Cr2Pt (Fd-3m) by HSE06 => calculated bandgap 0.00 eV
orthorhombic WP, biaxial ε_∥ = -1%, (010) plane by HSE06 => calculated bandgap 0.00 eV; vs observed: unstrained WP (Pnma): band gap = 0 eV (a metal, no gap)
IBr (P2_1/c), at the lattice parameters of ICl by HSE06+D3(BJ) => calculated bandgap 2.51 eV
YCuNiP2 (I-4m2) by BLYP => calculated bandgap 0.00 eV
Li2HgPbO4 (I-42m) by evGW@r²SCAN => calculated bandgap 1.69 eV
Ga5N3P2 (R3m) by HLE17 => calculated bandgap 0.00 eV
CsPdBr3 (C2/m) by rSCAN => calculated bandgap 1.52 eV
PtRh2Cd (Cmmm), on the lattice of PtRh2Zn by HSE03 => calculated bandgap 0.00 eV